{"compound": "ScY₂AlO₆", "space_group": "C2/m, no. 12", "system": "in the unit cell of ScIn₂AlO₆", "method": "WC", "computed E_g^dir [eV]": 4.164}
{"compound": "MgSc₂SeS₂Te", "space_group": "P1, no. 1", "method": "r²SCAN", "computed E_g^dir [eV]": 2.165}
{"compound": "Sr₂Cu₂MgO₂S₂", "space_group": "I4/mmm, no. 139", "method": "HISS", "computed E_g^dir [eV]": 3.494}
{"compound": "Rb₂TeBr₄I₂", "space_group": "C2/m, no. 12", "system": "in the unit cell of K₂TeBr₄I₂", "method": "SCAN", "computed E_g^dir [eV]": 2.147}
{"compound": "MgZn2Se2Te", "space_group": "Cm", "method": "r²SCAN0", "computed E_g^dir [eV]": 3.382}
{"compound": "Sc₂AlN₃", "space_group": "I4/mmm, no. 139", "method": "PBE0", "computed E_g^dir [eV]": 2.189}
{"compound": "ordered MgS₀.₂₅Se₀.₇₅", "space_group": "Pm3̄m, no. 221", "system": "-1% strain applied along the [001] axis", "method": "HSE", "computed E_g^dir [eV]": 2.786}
{"compound": "HfZr₂TiO₈", "space_group": "Cmm2, no. 35", "method": "PBE0", "computed E_g^dir [eV]": 5.013}
{"compound": "KAlSeTe", "space_group": "I212121", "method": "SOGGA", "computed E_g^dir [eV]": 2.376}
{"compound": "K₂PtS₂", "space_group": "Cmc2₁, no. 36", "method": "HSE", "computed E_g^dir [eV]": 2.934}
{"compound": "Y₂Sc₂AlN₅", "space_group": "R3m, no. 160", "system": "uniaxially strained by +2% along [11̄00], zero transverse strain", "method": "rev-vdW-DF2", "computed E_g^dir [eV]": 0.983}
{"compound": "Fr₂KScI₆", "space_group": "Fm3̄m, no. 225", "system": "in the unit cell of Fr₂KYI₆", "method": "r²SCAN", "computed E_g^dir [eV]": 2.720}
{"compound": "Pb₄Zn₂S₃Se₃", "space_group": "C2/m, no. 12", "method": "HSE", "computed E_g^dir [eV]": 1.341}
{"compound": "Li₂O", "space_group": "Fm3̄m, no. 225", "system": "[001]–[110] shear strain: +6.75%", "method": "HSE", "computed E_g^dir [eV]": 7.021}
{"compound": "Sr₄N₂HI", "space_group": "R3̄m, no. 166", "method": "HSE", "computed E_g^dir [eV]": 2.911, "G_Hill [GPa]": 28.74, "aggregate Young's modulus Y (VRH) [GPa]": 70.74, "c11 [GPa]": 97.42, "c12 [GPa]": 29.31, "c13 [GPa]": 19.56}
{"compound": "Ca₂HgO₃", "space_group": "R3̄m, no. 166", "system": "in the unit cell of Cd₂HgO₃", "method": "HSE", "computed E_g^dir [eV]": 3.932}
{"compound": "RbNaZn₂Sb₂", "space_group": "P3̄m1, no. 164", "method": "evGW0@PBEsol", "computed E_g^dir [eV]": 1.207}
{"compound": "In2GaAuO6", "space_group": "P-1", "system": "on the lattice of ScIn2AuO6", "method": "r²SCAN", "computed E_g^dir [eV]": 2.026}
{"compound": "Al₃PAs₂", "space_group": "Imm2, no. 44", "system": "+3% biaxial strain parallel to (001), zero out-of-plane strain", "method": "GGA-PBEsol", "computed E_g^dir [eV]": 1.580}
{"compound": "Sn₂AlTaO₆", "space_group": "R3̄, no. 148", "method": "HSE", "computed E_g^dir [eV]": 2.758, "direction-averaged hole mass m_h (harmonic mean) [m_0]": 0.428, "G_Hill [GPa]": 86.97, "aggregate Young's modulus Y (VRH) [GPa]": 217.0, "c11 [GPa]": 284.1, "c12 [GPa]": 92.34}
{"compound": "NaBaSrO6I", "space_group": "R3", "method": "SCAN+rVV10", "computed E_g^dir [eV]": 2.723}
{"compound": "AlB₄N₄P", "space_group": "R3m, no. 160", "system": "[112̄0]–[11̄00] shear strain: +1.2%", "method": "HISS", "remark": "doubtful", "computed E_g^dir [eV]": 2.937}
{"compound": "MgPb₂S₂Se", "space_group": "I4/mmm, no. 139", "system": "under 4 GPa", "method": "r²SCAN50", "computed E_g^dir [eV]": 3.450}
{"compound": "Lu₂Si₂O₇", "space_group": "C2/m, no. 12", "system": "-1.5% (100) biaxial strain", "method": "DD-RSH-CAM+SOC", "computed E_g^dir [eV]": 8.667, "expt.": "unstrained Lu2Si2O7 (C2/m): optical gap = 7.15 eV (10 K, exciton peak in synchrotron VUV luminescence excitation)"}